caesium chromate (Cs₂CrO₄) in #12 by r²SCAN+U -> volume per atom 21.6 Å^3/atom [experimental value: Cs2CrO4 (Pnma): volume 20.71 Å³/atom (diffraction)]
Sr₅LaAlHf₃Ge₂O₁₈ in #5 by r2SCAN -> volume per atom 12.3 Å^3/atom
Ti5ON4 in Immm by r2SCAN -> volume per atom 9.5 Å^3/atom
NaBiSe₂ in #15 by r²SCAN+rVV10 -> volume per atom 26.4 Å^3/atom